Simulation summary

* Sc₂Ir₅Ga₃ in R-3m, no. 166, spin polarization neglected: GGA-PBE density ρ 13.83 g cm⁻³, cohesive energy (E_coh) 5.98 eV per atom, DOS at the Fermi level 0.15 per eV per atom
* Na₂C₂O₄(CO₃) in P-1, no. 2: GGA-PBEsol density ρ 1.78 g cm⁻³
* SrCoF₆ in R-3, no. 148: r2SCAN+U (remark: the magnetic order is undecided) max. atomic moment 0.90 Bohr magnetons, ferromagnetic stabilization energy relative to the lowest competing magnetic order 0.0 meV per magnetic atom
* Rb₂SbBrCl₄ in C2, no. 5: HSE calculated energy gap 2.10 eV
* Ba2AgIO6 in Fm-3m: HSE06 under pressure (with r2SCAN+rVV10's cells and pressures) change in the lowest direct HSE06 energy gap per unit volumetric strain 2.87 eV
* Cs2ThMoO6 in Fm-3m: r²SCAN magnetic moment per atom 0.00 Bohr magnetons per atom
* SmPtGe in Imm2, no. 44: GGA-PBE average volume per atom 20.6 Å^3/atom
* ScMnCo₂ in P3m1, no. 156: r²SCAN magnetic moment per atom 1.47 Bohr magnetons per atom
* sodium manganese trichloride in R3c, no. 161: r2SCAN+U density ρ 2.66 g cm⁻³ [lab value: NaMnCl3 (ilmenite type, R-3): density = 2.62 g/cm³ (293 K, immersion in toluene)]
* NaCuTe in C2/m, no. 12: r2SCAN+rVV10 average volume per atom 22.1 Å^3/atom [lab value: NaCuTe (P4/nmm): volume = 22.73 Å³/atom (diffraction)]
* NaCo₂S₂ in P-3m1, no. 164: r²SCAN max. atomic moment 1.92 Bohr magnetons, saturation magnetic polarisation J_s 0.00 T, magnitude of the spin polarization at the Fermi level 0.0 %, ferromagnetic stabilization energy relative to the lowest competing magnetic order -15 meV per magnetic atom
* YSiF7 in P21: HSE calculated energy gap 10.18 eV
* Li₅Fe₃O₈ in Cmm2, no. 35: r2SCAN+U (remark: the magnetic order is undecided) magnetic moment per atom 0.00 Bohr magnetons per atom
* Na₃BAs₂ in Ibam, no. 72: HSE calculated energy gap 1.78 eV
* Mg2Co4GeO8 in I4/mmm: a study of an altermagnet's splitting in HSE06 (with r2SCAN+U's k-mesh correction) (remark: from a coarse k-mesh) HSE06-calculated average altermagnetic (AM) splitting of opposite-spin bands 0.069 eV
* YTi₃Fe₆Co₂ in P3m1, no. 156: r²SCAN magnetic moment per atom 1.09 Bohr magnetons per atom